First-principles data

Compound & Symmetry & Theory & Volume [Å³ per atom] & lab value \\
\hline
Si$_{3}$C & No. 115 & GFN1-xTB (tight binding) & 16.0 & - \\
alpha-tin & - & revPBE & 38.1 & volume 34.19 Å³/atom (diffraction) \\
C54-titanium disilicide & - & DFT (PBEsol) & 13.8 & volume 14.14 Å³/atom (diffraction) \\
NaBiS$_{2}$ (sodium bismuth sulfide) & No. 166 & DFT (PBE) & 24.5 & - \\
fluorite magnesium fluoride & - & revPBE & 10.9 & MgF2 (P42/mnm): volume 10.73 Å³/atom (diffraction) \\
VPtNi & No. 44 & MACE-MPA-0 (machine-learned potential) & 13.2 & - \\
ordered In$_{0.25}$Ga$_{0.75}$N & No. 156 & PET-OMat-S+D3(BJ) (machine-learned potential) & 12.5 & - \\
Cu2ZnSnSTe3 & P1 & DFT (PBEsol) & 25.6 & - \\
Nb$_{3}$CN$_{2}$ & No. 182 & PET-OMAD-S (machine-learned potential) & 10.6 & - \\
GaAlO$_{3}$ & No. 31 & MACE-MPA-0 (machine-learned potential) & 14.9 & - \\
SnGeSi$_{4}$O$_{12}$ & No. 5 & rigid-ion Morse (force field) & 14.3 & - \\
titanium aluminum oxide TiAlO3 & R3c & SevenNet-0 (machine-learned potential) & 9.8 & - \\
tetragonal lead tungstate & - & WC & 15.0 & volume 15.28 Å³/atom (diffraction) \\
WMo$_{2}$S$_{3}$Se$_{3}$ & No. 8 & SevenNet-l3i5+D3(BJ) (machine-learned potential) & 18.2 & - \\
GeHfO4 & P21/m & MACE-MPA-0 (machine-learned potential) & 18.3 & GeHfO4 (I41/a): volume 10.34 Å³/atom (diffraction) \\
ordered Al$_{0.25}$In$_{0.25}$Ga$_{0.5}$Sb & No. 6 & MACE-MPA-0 (machine-learned potential) & 31.3 & - \\
HfTiSi4 & Pm & DFT (PBEsol) & 14.9 & - \\
IrCuAl$_{4}$ & No. 97 & PET-MAD-S 1.6 (machine-learned potential) & 15.1 & - \\
PbSi$_{2}$Ge$_{3}$ & No. 44 & MACE-MPA-0 (machine-learned potential) & 24.5 & - \\
LaYScAlO6 & R3 & vdW-DF-C09 & 11.7 & - \\
TaN (tantalum nitride) & No. 189 & DFT (PBEsol) & 11.2 & volume 11.34 Å³/atom (diffraction) \\
PdPtNi$_{2}$Ge$_{2}$Si$_{2}$ & No. 6 & DFT (PBEsol) & 14.0 & - \\
Fe$_{2}$CoNi & No. 123 & DFT (PBEsol) & 11.0 & - \\
ordered Ge$_{0.5}$Si$_{0.5}$O$_{2}$ & No. 109 & rigid-ion Morse (force field) & 8.9 & - \\